According to r²SCAN, Sn5Se6Te4 in P3m1 (remark: doubtful: it includes the strain energy of another functional's geometry) has a formation energy from the elements of -0.27 eV per atom.
According to PBE, α-quartz-type aluminum phosphate has a formation energy from the elements of -2.63 eV per atom. As measured, it has a formation enthalpy of -1734 kJ/mol, or -2.995 eV/atom (298.15 K, HF solution calorimetry of Juza et al.).